{"compound": "CeCu₂Si₂ (cerium copper silicide)", "space_group": "I4/mmm", "method": "rev-vdW-DF2", "lattice constant a [Å]": 4.076, "lattice constant c [Å]": 9.777, "expt.": "a = 4.103, c = 9.926 Å (ThCr2Si2 type, polycrystal, cast sample, <200 ppm Fe, X-ray Guinier powder)"}
{"compound": "half-Heusler HoNiSb", "method": "DFT-PBE", "lattice constant a [Å]": 6.334, "expt.": "a = 6.262 Å (powder)"}
{"compound": "tetragonal platinum monosulfide", "method": "r2SCAN-L", "lattice constant a [Å]": 3.519, "lattice constant c [Å]": 6.150, "expt.": "a = 3.47, c = 6.11 Å (cooperite, tetragonal)"}
{"compound": "Tm-Zn compound TmZn", "space_group": "Pm3̄m", "method": "r2SCANh", "lattice constant a [Å]": 3.496, "expt.": "a = 3.516 Å (CsCl type, 298 K)"}
{"compound": "Na2SiO3", "space_group": "Cmc21", "method": "vdW-DF3-opt2", "lattice constant a [Å]": 10.549, "lattice constant b [Å]": 6.083, "lattice constant c [Å]": 4.816, "expt.": "a = 10.43, b = 6.02, c = 4.81 Å (diffraction, on the paper's own axes)"}
{"compound": "TaPt3", "space_group": "P21/m", "method": "vdW-DF3-opt2", "lattice constant a [Å]": 4.899, "lattice constant b [Å]": 5.569, "lattice constant c [Å]": 9.334, "cell angle β [degrees]": 100.62}
{"compound": "bixbyite In2O3", "space_group": "Ia-3", "method": "revPBE", "lattice constant a [Å]": 10.355, "expt.": "a = 10.117 Å (C-rare earth, 298 K)"}
{"compound": "tetradymite-type Sb₂Te₂Se", "method": "B3LYP", "remark": "it relaxed far from the starting structure", "lattice constant a [Å]": 4.295, "lattice constant c [Å]": 47.546, "expt.": "a = 4.178, c = 29.896 Å (rhombohedral tetradymite, 300 K, hexagonal setting, powder XRD)"}